First-principles data

[r2SCAN meta-GGA] KScTi2O6 [Amm2]: lattice constant a = 7.638 Å, lattice constant b = 5.436 Å, lattice constant c = 5.704 Å, density = 3.867 g/cm³, mean distance to the nearest neighbour = 1.959 Å
[DFT (PBE)] Li3AlAs2Mo2O14 [No. 2], +1.2% uniaxial strain along [001]: lattice constant a = 5.255 Å, lattice constant b = 5.468 Å, lattice constant c = 9.705 Å, density = 3.963 g/cm³, mean distance to the nearest neighbour = 1.800 Å, shortest distance from Li to its first shell of neighbours = 2.061 Å [experiment: Li3AlAs2Mo2O14 (P-1): a = 5.213, b = 5.426, c = 9.474 Å (single crystal, 298 K, single-crystal X-ray diffraction, on the paper's own axes)]
[DFT (PBE)] Pb2CGe [P63mc]: lattice constant a = 4.111 Å, lattice constant c = 14.19 Å, density = 7.982 g/cm³, mean distance to the nearest neighbour = 2.463 Å, shortest distance from C to its first shell of neighbours = 2.342 Å, longest distance from C to its first shell of neighbours = 2.459 Å
[DFT (PBE)] ZrTiNbN3 [No. 44], +1.6% biaxial strain in the (001) plane: lattice constant a = 3.171 Å, lattice constant b = 4.503 Å, lattice constant c = 9.315 Å, density = 6.842 g/cm³, mean distance to the nearest neighbour = 2.189 Å, shortest distance from N to its first shell of neighbours = 2.148 Å
[DFT (PBEsol)] La3ScO6 [No. 156]: lattice constant a = 3.809 Å, lattice constant c = 11.72 Å, density = 6.288 g/cm³, mean distance to the nearest neighbour = 2.292 Å
[DFT (PBEsol)] Hf2ZrCN2 [No. 164], +1% uniaxial strain along [0001]: lattice constant a = 3.211 Å, lattice constant c = 7.963 Å, density = 11.40 g/cm³, mean distance to the nearest neighbour = 2.277 Å, shortest distance from N to its first shell of neighbours = 2.279 Å, longest distance from N to its first shell of neighbours = 2.289 Å
[DFT (PBEsol)] YSc2AlN4 [Cm], -1% biaxial strain in the (001) plane: lattice constant a = 10.41 Å, lattice constant b = 3.133 Å, lattice constant c = 5.606 Å, density = 4.803 g/cm³, mean distance to the nearest neighbour = 2.138 Å, shortest distance from Sc to its first shell of neighbours = 2.155 Å
[DFT (PBE)] ScIn2GaO6 [No. 146], +2.4% biaxial strain in the (0001) plane: lattice constant a = 5.510 Å, lattice constant c = 14.11 Å, density = 5.913 g/cm³, mean distance to the nearest neighbour = 2.077 Å, shortest distance from Ga to its first shell of neighbours = 2.013 Å, longest distance from Ga to its first shell of neighbours = 2.143 Å
[DFT (PBEsol)] Al2InAs [No. 194], at 2 GPa: lattice constant a = 4.782 Å, lattice constant c = 8.305 Å, density = 4.921 g/cm³, mean distance to the nearest neighbour = 2.729 Å, mean distance from the Al site to its 11 nearest neighbours = 3.027 Å
[DFT (PBEsol)] SnSe, sheet: lattice constant a = 4.231 Å, lattice constant b = 4.234 Å, mean distance to the nearest neighbour = 2.692 Å, height between the outermost atoms = 2.712 Å, shortest distance from Se to its first shell of neighbours = 2.692 Å, longest distance from Se to its first shell of neighbours = 3.019 Å
[DFT (PBEsol)] ordered In0.75Ga0.25P [No. 160]: lattice constant a = 4.080 Å, lattice constant c = 40.07 Å, density = 4.642 g/cm³, mean distance to the nearest neighbour = 2.470 Å, shortest distance from P to its first shell of neighbours = 2.353 Å, longest distance from P to its first shell of neighbours = 2.550 Å
[r2SCAN meta-GGA] AgBaLaTeO6 [F-43m]: lattice constant a = 8.361 Å, density = 6.905 g/cm³, mean distance to the nearest neighbour = 2.161 Å
[DFT-LDA] SrAs2O6 [No. 162], at 2 GPa: lattice constant a = 4.852 Å, lattice constant c = 5.310 Å, density = 5.114 g/cm³, mean distance to the nearest neighbour = 1.906 Å, shortest distance from Sr to its first shell of neighbours = 2.458 Å, longest distance from Sr to its first shell of neighbours = 2.458 Å [experiment: SrAs2O6 (PbSb2O6 type, P-31m) at ambient pressure: a = 4.85, c = 5.41 Å]
[DFT (PBEsol)] CaPtCdSn [No. 38], +3% biaxial strain in the (010) plane: lattice constant a = 8.000 Å, lattice constant b = 4.247 Å, lattice constant c = 10.63 Å, density = 8.572 g/cm³, mean distance to the nearest neighbour = 2.827 Å, shortest distance from Sn to its first shell of neighbours = 2.733 Å
[DFT (PBE)] B5N4P [R3m]: lattice constant a = 2.681 Å, lattice constant c = 33.62 Å, density = 3.357 g/cm³, mean distance to the nearest neighbour = 1.595 Å, shortest distance from N to its first shell of neighbours = 1.556 Å, longest distance from N to its first shell of neighbours = 1.631 Å
[DFT (PBE)] rock-salt RbF [No. 225]: lattice constant a = 5.742 Å, density = 3.665 g/cm³, mean distance to the nearest neighbour = 2.871 Å, shortest distance from Rb to another atom = 2.871 Å [experiment: a = 5.63 Å (NaCl structure, x-ray diffraction), density = 3.8665 g/cm³ (NaCl structure)]